LiFe6Ge4 (R-3m): theory against experiment

Volume
- calculated, r²SCAN: 13.14 Å³/atom
- calculated, GGA-PBE: 12.95 Å³/atom
- calculated, MACE-MPA-0 (machine-learned potential): 12.98 Å³/atom
- calculated, SevenNet-l3i5 (machine-learned potential): 12.97 Å³/atom
- calculated, PET-OMat-S (machine-learned potential): 12.93 Å³/atom
- calculated, GGA-PBEsol: 12.36 Å³/atom
- experiment: 13.13 Å³/atom (diffraction)

Lattice constant c
- calculated, GGA-PBEsol: 19.14 Å
- calculated, GGA-PBE: 19.65 Å
- experiment: 19.675 Å (powder X-ray diffraction)

Lattice constant a
- calculated, GGA-PBEsol: 4.96 Å
- calculated, GGA-PBE: 5.015 Å
- experiment: 5.052 Å (powder X-ray diffraction)
- experiment: 5.045 Å (rhombohedral, hexagonal axes)